Calculated properties

## ordered BaZr$_{0.5}$Ti$_{0.5}$O$_{3}$ [Fm-3m], P = 10 GPa
DFT (LDA) results
theoretical electronic band gap: 2.36 eV
observed: BaZr0.5Ti0.5O3 (alloy, Pm-3m) at ambient pressure: band gap 3.3 eV (diffuse reflectance)

## Fe2P-type barium dichloride
hybrid DFT (HSE06) results
theoretical electronic band gap: 5.85 eV

## aurous iodide (AuI) [F-43m]
hybrid DFT (HSE06) results
theoretical electronic band gap: 0.23 eV

## ordered Mg$_{0.25}$Cd$_{0.25}$Zn$_{0.5}$Se [Pm]
DFT (PBE) results
theoretical electronic band gap: 1.32 eV

## Si$_{8}$C$_{7}$Ge [P3m1], P = 2 GPa
rev-vdW-DF2 results
theoretical electronic band gap: 0.00 eV

## ordered Si$_{0.5}$Ge$_{0.5}$ [I-4m2]
GW (G0W0 from PBE) results
theoretical electronic band gap: 0.93 eV
observed: Si0.5Ge0.5 (alloy, amorphous): optical gap 1.45 eV (film, hydrogenated a-Si,Ge:H, about 50 at.% Ge, glow discharge, Tauc plot)

## fluorite-type nickel disilicide, +2.4% axial strain along [001] at fixed cross-section
DFT (PBE) results
theoretical electronic band gap: 0.00 eV

## ZrWMo$_{4}$N$_{6}$ [P3m1], +1.5% uniaxial deformation along [1-100]
DFT (PBEsol) results
theoretical electronic band gap: 0.00 eV

## chalcopyrite CGSe, -1.2% (001) biaxial strain
PBE+D3 results
theoretical electronic band gap: 0.25 eV
observed: unstrained CuGaSe2 (I-42d): band gap 1.63 eV

## InBN$_{2}$ [P3m1]
GW (G0W0 from PBE) results
theoretical electronic band gap: 1.56 eV

## cubic strontium difluoride, +1.2% (110) biaxial strain
DFT (LDA) results
theoretical electronic band gap: 6.54 eV

## ZnSn$_{3}$O$_{4}$ [I4mm]
PBE+D3(BJ) results
theoretical electronic band gap: 1.29 eV

## LuBiO$_{3}$ [I4/mcm]
DFT (PBE) results
theoretical electronic band gap: 0.00 eV

## ordered PbZnS$_{0.5}$Se$_{1.5}$ [Pm]
revPBE results
theoretical electronic band gap: 0.43 eV

## Se3Cl2 [P21/c], -2.4% uniaxial strain along [100]
DFT (LDA) results
theoretical electronic band gap: 1.51 eV

## Sr$_{6}$Ru$_{2}$ZnO$_{12}$ [C2/m]
DFT (PBEsol) results
theoretical electronic band gap: 0.00 eV

## Ca2ZrTiO6 [P4/mmm]
DFT (PBE) results
theoretical electronic band gap: 1.70 eV

## molybdenum(IV) telluride (MoTe$_{2}$), sheet, +0.5% in-plane biaxial strain
hybrid DFT (HSE06) results
theoretical electronic band gap: 1.50 eV

## cesium hexabromostannate(IV) (Cs$_{2}$SnBr$_{6}$) [Fm-3m], at the lattice parameters of Cs$_{2}$SnI$_{6}$
hybrid DFT (HSE06) results
theoretical electronic band gap: 2.83 eV

## ordered Cd$_{0.75}$Hg$_{0.25}$Te [Pm], -1.5% uniaxial deformation along [010]
HSE06@PBE results
theoretical electronic band gap: 0.85 eV
observed: Cd0.75Hg0.25Te (alloy, F-43m): optical gap 1.15 eV (film, electrodeposited as x = 0.72, annealed at 300 C with Hg loss, optical absorption)

## ordered Ti$_{0.5}$Zr$_{0.5}$O$_{2}$ [R-3m]
DFT (LDA) results
theoretical electronic band gap: 1.69 eV
observed: Ti0.5Zr0.5O2 (alloy, Pbcn): band gap 3.65 eV (diffuse reflectance at room temperature)

## HfTiO4 [Pc], on the lattice of HfZrO4
DFT (r2SCAN) results
theoretical electronic band gap: 3.18 eV
observed: HfTiO4 (orthorhombic, Pbcn): optical gap 3.42 eV (nanostructure, nanocrystalline sputtered film, allowed indirect transition, optical transmission)

## lead(II) zirconate (PbZrO$_{3}$) [Amm2], +0.8% (010) biaxial strain
GLLB-SC results
theoretical electronic band gap: 4.82 eV

## Ga2SeS [R3m]
DFT (LDA) results
theoretical electronic band gap: 0.91 eV